Calculated properties

## zinc-blende indium antimonide [F-43m], biaxial ε<sub>∥</sub> = -0.8%, (110) plane
LDA results
volume: 33 Å³ per atom
expt.: unstrained InSb (F-43m): volume 33.98 Å³/atom (diffraction)

## FePdNi3 [Cmcm]
PET-OMat-S (machine-learned potential) results
volume: 12 Å³ per atom